Compound & Space group & System & Theory & Remark & Result & experiment \\
\hline
tetragonal CsO3Ta & P4mm & temperature: 300 & Boltzmann equation in r2SCAN & - & orientationally averaged κ_lat at room temperature from r2SCAN 4.2 W/m·K; κ_lat along the lowest-conductivity axis (T = 300 K, BTE, r²SCAN) 2.03 W/m·K; ratio of maximum to minimum directional lattice thermal conductivity at room temperature from the Boltzmann transport equation with the r2SCAN functional 2.58; average relative linewidth ⟨Γ/ω⟩ at room temperature from the r2SCAN phonon Boltzmann equation 2.80 %; fractional contribution of intermode tunnelling to κph at room temperature from the phonon Boltzmann equation in r2SCAN 4.51 % & - \\
Ti2CN & R-3m & - & r2SCAN & - & V/N 9.8 Å³ per atom & - \\
Zr5Sn3O & P63/mcm & - & r2SCAN & - & V/N 19.8 Å³ per atom & - \\
orthorhombic CuSe3TlZr & Cmcm & temperature: 300 & r2SCAN+rVV10 & - & c-axis phonon thermal conductivity κph at room temperature (Boltzmann transport equation, r²SCAN meta-GGA) 1.43 W/m·K & thermal conductivity 1.15 W/(m K) (295 K) \\
Ga2GeO5 & Pnnm & - & HSE06 & - & largest principal value of the lattice thermal conductivity tensor at room temperature (HSE06, phonon BTE) 5.29 W/m·K & - \\
NaBaMgGaS4 & I-4 & - & r2SCAN & - & E_f -1.60 eV per atom & - \\
tetragonal O5SiSr3(100) & P4/ncc & - & r2SCAN & - & E_surf 1.03 J m⁻² & - \\
monoclinic CsS6Sn4Tl3 & P21 & temperature: 300 & Boltzmann equation in the hybrid HSE06 & relaxed again to a volume 8% larger than its try's & mode-averaged relative phonon linewidth ⟨Γ/ω⟩ (HSE06 + BTE, 300 K) 12.45 % & - \\